First-principles data

crystal; symmetry; system; expt.; method; atomic volume [Å³ per atom]
LaPt2B; P6_222; -; volume = 17.38 Å³/atom (diffraction); DFT (r2SCAN); 17.8
YZnSi; I-4m2; spin-restricted; -; DFT (r2SCAN); 19.6
CsNaMoO4; P3; -; -; r2SCANh; 18.8
MnSbF8; C2; -; -; r2SCANh; 13.1
Os2ZrSi; Fm-3m; -; -; r2SCAN+rVV10; 14.9
Ti2Nb2C3S; P6_3/mmc; -; -; DFT (r2SCAN); 11.8
Er4Pt7Al6; Im-3m; -; -; DFT-PBE; 17.9
NaLa2Cu3P3; P6_3/mmc; -; -; DFT (r2SCAN); 19.5
BaCdS2; Pnma; -; volume = 26.38 Å³/atom (diffraction); r2SCAN+rVV10; 26.3
Li5Te2Cl; Imm2; -; -; HSEsol; 22.4
Na5InSe4; C2/c; -; -; DFT (r2SCAN); 28.2
BaMgAsF; P4/nmm; -; -; DFT (r2SCAN); 23.2
HfSnS3; Pnma; -; volume = 23.42 Å³/atom (diffraction); DFT-PBE; 25.4
La2Th2GeS5; Pmn2_1; -; -; DFT-PBE; 24.9
Zr6RuSi2; I4/m; -; -; DFT (r2SCAN); 19.6
Cs5CoCl5F3; P4mm; -; -; DFT (r2SCAN); 27.8